DFT results

Task: estimate the r2SCAN+rVV10 result for the (100) face of Fe$_3$Ni$_2$Pt$_4$ (C2/m) (film 3.9 angstroms in thickness).
Answer: mean density of states in a window of roughly ±0.2 eV centred on E$_F$ 0.698 states/eV per atom and spin polarization around the Fermi energy -57.62 %

Task: estimate the r2SCAN result for the (100) face of cadmium(II) telluride (CdTe) (Pmmn) (film 11.5 angstroms in thickness).
Answer: average nearest-neighbor distance 2.803 angstrom, separation of the film's two opposite outermost atomic planes 9.694 angstrom and minimum atomic pair distance r$_{min}$ 2.764 angstrom

Q: What does rVV10 give for NbS$_3$SeW (Pm)?
A: The cell volume per atom is 19.9 Å³/atom.

Q: What does LDA give for the Pt$_\text{Ir}$ defect in B2 AlIr (Pm$\bar{3}$m) (1 out of 16)?
A: The mean density of states in a window of roughly ±0.4 eV centred on E$_F$ is 0.429 states/eV per atom.

Q: What does MS0 give for MoO$_8$WZr (Cc)?
A: The median photon energy hν for optical transitions is 7.153 eV.

Task: estimate the r2SCAN+rVV10 result for the (110) face of H$_6$K$_2$Mn (Fm$\bar{3}$m) (film 5.7 angstroms in thickness).
Answer: specific surface energy 0.28 J m⁻²

Task: estimate the PBEsol result for the neutral Mn$_\text{S}$ defect in MnS$_2$Zr$_6$ (P31m) (27 atoms per supercell).
Answer: average outward breathing displacement of the defect's nearest neighbours 0.030 angstrom and max. displacement of host atoms 0.071 angstrom

Task: estimate the PET-OMat-S (machine-learned potential) result for Ca$_8$Cd$_3$Si$_4$Zn (Pm$\bar{3}$m).
Answer: compression modulus 38 GPa

Task: estimate the r2SCAN result for the neutral v$_\text{Ti}$ defect in C$_4$Nb$_4$Ti (I4/m) (36 atoms per supercell).
Answer: mean density of states in a window of roughly ±0.4 eV centred on E$_F$ 0.320 states/eV per atom

Task: estimate the HISS result for Nb substituting for Ta in LaLu2TaO7 (Cmcm) (1 in 4).
Answer: computed maximum gap around the Fermi energy 5.545 eV and computed energy separation between the highest filled and lowest empty states 5.545 eV

Task: estimate the r2SCAN result for a 2D sheet of AsP$_3$ (Pm) (2L) (remark: doubtful).
Answer: ionization potential 5.48 eV

Q: What does r2SCAN give for the (001) face of Ca$_3$Cu$_4$Ga$_4$ (I$\bar{4}$3m) (film 11.1 angstroms in thickness)?
A: The electron work function is 4.27 eV.

Task: estimate the HSE06 result for the (110) face of Ir$_8$Ru (I4/mmm) (film 11.5 angstroms in thickness).
Answer: electron work function 5.67 eV

Q: What does PBEsol give for α-caesium perrhenate (I4$_1$/amd)?
A: The formation energy from the elements is -1.86 eV per atom.
Experimentally, CsReO4 (Pnma) has a formation enthalpy of -1104 kJ/mol, or -1.907 eV/atom (evaluated thermochemical data).

Task: estimate the MACE-MPA-0 (machine-learned potential) result for ClIK$_2$O$_6$ (Pm).
Answer: compression modulus 16 GPa

Task: estimate the PBEsol result for the Y$_\text{Sc}$ defect (12-fold site) in Sc$_6$SiSn$_2$ (P31m) (1 out of 18).
Answer: a 7.700 angstrom, cell length c 3.867 angstrom, average distance from the dopant site to its 12 nearest neighbors 3.200 angstrom and per-atom volume change ΔV/V$_0$ 1.372 %

Q: What does optB88-vdW give for Co$_7$Ge$_6$Ti$_4$ (Im$\bar{3}$m)?
A: The mean density of states in a window of roughly ±0.4 eV centred on E$_F$ is 0.801 states/eV per atom.

Q: What does LDA give for the Se$_\text{P}$ defect (next to 4 In) in AlIn$_2$N$_2$P (Pm) (1 out of 4)?
A: The mean density of states in a window of roughly ±0.4 eV centred on E$_F$ is 0.160 states/eV per atom.

Task: estimate the r2SCAN+SOC result for Nb incorporated on the Mo sublattice (NbMo) in tetragonal RhMoZr₂ (P4/mmm) (1 in 8) (remark: doubtful: it includes the strain energy of another functional's geometry).
Answer: ΔE$_{sub}$ 0.24 eV

Task: estimate the vdW-DF3-opt1 result for the (010) face of HgS$_2$Te$_3$Zn$_4$ (Cm) (film 6.2 angstroms in thickness) (remark: doubtful: it includes the strain energy of another functional's geometry).
Answer: specific surface energy 0.39 J m⁻²

Q: What does vdW-DF2 give for ordered PdAl$_{0.875}$Ga$_{0.125}$ (Fd$\bar{3}$m) (distant dopant pair) (remark: doubtful: it includes the strain energy of another functional's geometry)?
A: The pair interaction energy (negative = attractive) is 0.019 eV.

Task: estimate the HSE06 result for the (010) face of Ge$_4$Mo$_2$Si$_2$W (Fmm2) (film 12.1 angstroms in thickness).
Answer: mean density of states in a window of roughly ±0.2 eV centred on E$_F$ 0.267 states/eV per atom

Task: estimate the PBEsol result for the (110) face of indium monoantimonide-IV (Cmcm) (film 4.3 angstroms in thickness).
Answer: average nearest-neighbor distance 2.945 angstrom, separation of the film's two opposite outermost atomic planes 3.100 angstrom and minimum atomic pair distance r$_{min}$ 2.919 angstrom

Q: What does PET-MAD-S 1.6 (machine-learned potential) give for C$_2$Nb$_3$ (P4/mbm)?
A: The compression modulus is 229 GPa.